Calculated properties

formula	symmetry	theory	result	experiment
tetragonal Zr-Nb-Ga compound Zr2NbGa	P4/mmm	r2SCAN meta-GGA	magnitude of C_Q(Nb) 45.4 MHz; frequency of the uppermost Nb NQR line 7.56 MHz; principal EFG component V_zz at the Ga site -4.01 ×10²¹ V/m²; (V_xx − V_yy)/V_zz at the Ga site 0.00; magnitude of C_Q(Ga) 16.6 MHz; frequency of the uppermost Ga NQR line 8.28 MHz	-
trigonal GeTe (germanium telluride)	P3m1	r2SCAN+rVV10	formation enthalpy 0.03 eV per atom	GeTe (R3m): formation enthalpy = -49.6 kJ/mol (at 298 K)
orthorhombic Ti-Nb-Mo compound Ti3Nb2Mo3	Immm	r2SCAN meta-GGA	single-crystal elastic constant C44 59.5 GPa; single-crystal elastic constant C55 11.4 GPa; single-crystal elastic constant C66 34.2 GPa	-
monoclinic silver bismuth sulfide Ag5BiS5	C2/m	r2SCAN meta-GGA	Re(ε) at 633 nm 5.4; imaginary part of the relative permittivity at 633 nm 4.4	-
monoclinic Y4P2SeS	P2/m	r2SCAN meta-GGA	mean energy of the filled sulfur 3p states measured from the Fermi level -5.03 eV	-
monoclinic cesium magnesium fluoride Cs2Mg3F8	C2/m	r2SCAN meta-GGA	atomic volume 17.0 Å^3/atom	-
FeCo5	P-62m	r2SCAN meta-GGA	closest Co–Co contact distance 2.46 Å; first-neighbor distance r(Fe–Co) 2.47 Å	-
monoclinic thallium cadmium indium bromide TlCdInBr4	P21/m	r2SCAN+rVV10	first-neighbor distance r(Cd–Br) 2.58 Å; first-neighbor distance r(In–Br) 3.19 Å; first-neighbor distance r(Tl–Br) 3.31 Å	-
hexagonal GeTaS2	P63/mmc	r2SCAN meta-GGA	maximum ρλ over the transport axes 48.7 ×10⁻¹⁶ Ω m²	-
tetragonal aluminum chromium molybdenum oxide AlCrMoO6	P42nm	r2SCAN+U	m_e* (∥ ab) 1.6 m0; m_e* along c 20 m0	-
Fe2Pd8Pt	Immm	r2SCAN meta-GGA	per-atom electron population of the occupied Fe(3d) states 6.3; mean energy of the filled iron 3d states measured from the Fermi level -4.06 eV; per-atom electron population of the occupied Pd(4d) states 9.3; mean energy of the filled palladium 4d states measured from the Fermi level -2.75 eV; per-atom electron population of the occupied Pt(5d) states 9.0; mean energy of the filled platinum 5d states measured from the Fermi level -2.83 eV	-
orthorhombic C7H5F2NO2	P212121	r2SCAN+rVV10	atomic volume 9.7 Å^3/atom	-
tetragonal SmGdO2Cl2	P4mm	r2SCAN shifted to the HSE06 gap	refractive index in the long-wavelength limit 1.96; ε_inf 3.85; n(589 nm) 1.99; Δn(λ → ∞) 0.039; birefringence (λ = 589 nm) 0.040; Abbe number 49	-
BaCaTe4	P4/nbm	r2SCAN+rVV10	m_e* (∥ ab) 0.35 m0; m_e* along c 2.6 m0	-
C14H28N2O4	P-1	r2SCAN+rVV10	VB1–VB2 splitting 0.00 eV	-
CrCo2Pt9	P4/mmm	r2SCAN meta-GGA	crystallographic density D_x 18.3 g/cm3	-
tetragonal La-Mg-Cu-Ga compound LaMgCuGa2	I-4m2	r2SCAN meta-GGA	rigidity modulus 43.8 GPa; modulus of elasticity in tension 109 GPa; Poisson's coefficient ν 0.25; crystallographic density D_x 5.95 g/cm3; K 71.7 GPa; A^U 0.24	-
tetragonal lanthanum europium telluride LaEuTe4	P4mm	r2SCAN+rVV10	size of the spin moment per europium atom with spin-orbit interaction included 6.68 μB; total spin mag. moment incl. SO coupling 6.57 μB per formula unit	-
double perovskite Sr2ScTaO6	P21/c	r2SCAN shifted to the HSE06 gap	direct-transition absorption onset at α = 1 × 10⁴ cm⁻¹ 5.30 eV; calculated optical absorption onset relative to E_g 0.19 eV; direct-transition absorption onset at α = 10 × 10⁴ cm⁻¹ 5.58 eV; absorption coefficient at 589 nm from direct transitions 0.00 per μm; ideal solar cell efficiency for a 0.5 μm thick absorber with direct absorption only 0.0 %	-
monoclinic Ce(TeO3)2	P21/c	r2SCAN meta-GGA	hole eff. mass (b direction) 4.3 m0; hole effective mass at 13° from the normal to the bc plane 5.3 m0; hole effective mass m_h* at 13° from [001] 7.0 m0	-
rhombohedral rubidium barium osmium oxide Rb2BaOsO6	R-3	HSE06 hybrid DFT	calculated min. direct gap 2.23 eV; calculated E_gap with SO coupling 2.18 eV; calculated minimum direct band gap with spin-orbit coupling 2.19 eV	-
CaRh4Sn6	I-42m	r2SCAN meta-GGA	N(E_F) 0.26 per eV per atom	-
orthorhombic molybdenum iron boride MoFe2B4	Immm	r2SCAN meta-GGA	bare Drude plasma energy 3.47 eV; opaque-surface solar absorptance α_sol 44 %; visible light transmittance of a 10 nm film 19 %; mean interband ε″ (800–2500 nm) 36	-
rhombohedral Sr-Ca-Pd-Pt compound SrCa2PdPt8	R-3m	r2SCAN meta-GGA	DOS at the Fermi level (SOC included) 0.60 per eV per atom	-
orthorhombic yttrium rhodium germanide Y3Rh2Ge7	Cmmm	r2SCAN meta-GGA	principal EFG component V_zz at the Rh site -2.11 ×10²¹ V/m²; (V_xx − V_yy)/V_zz at the Rh site 0.01	-
orthorhombic yttrium palladium selenide Y2PdSe	Cmcm	r2SCAN meta-GGA	per-atom electron population of the occupied Y(4d) states 2.0; mean energy of the filled yttrium 4d states measured from the Fermi level -2.76 eV; per-atom electron population of the occupied Pd(4d) states 9.3; mean energy of the filled palladium 4d states measured from the Fermi level -3.39 eV; per-atom electron population of the occupied Se(4p) states 4.6; mean energy of the filled selenium 4p states measured from the Fermi level -4.87 eV	-
triclinic C13H13AgN4O3S	P-1	r2SCAN+rVV10	atomic volume 9.8 Å^3/atom	-
alpha-ThSi2-type ytterbium disilicide	-	r2SCAN meta-GGA	R at λ = 450 nm 47 %; R at λ = 550 nm 58 %; R at λ = 633 nm 60 %; R at λ = 650 nm 61 %	-
Nb4P3	Cmcm	r2SCAN meta-GGA	N(E_F) 0.44 per eV per atom	-
monoclinic sodium indium neptunium nitride Na4InNp3N8	C2/m	r2SCAN meta-GGA	first-neighbor distance r(Np–N) 2.00 Å; first-neighbor distance r(In–N) 2.20 Å; first-neighbor distance r(Na–N) 2.48 Å	-
tetragonal Mo-Pt-Zn compound MoPt5Zn4	P4/mmm	r2SCAN meta-GGA	bare Drude plasma energy 5.75 eV; lowest principal unscreened plasma frequency 5.04 eV; plasmonic FOM (−Re ε/Im ε) at 633 nm 0.45; opaque-surface solar absorptance α_sol 34 %; visible light transmittance of a 10 nm film 24 %; spectral extent of optical hyperbolicity 0.00 eV	-
orthorhombic LaSbO2Se	Cmcm	r2SCAN meta-GGA	bulk modulus divided by modulus of rigidity 1.74; v_l 4.77 km s⁻¹; transverse speed of sound 2.72 km s⁻¹; average speed of sound 3.02 km s⁻¹; Θ_D 341 K; κ_L,min 0.81 W m-1 K-1	-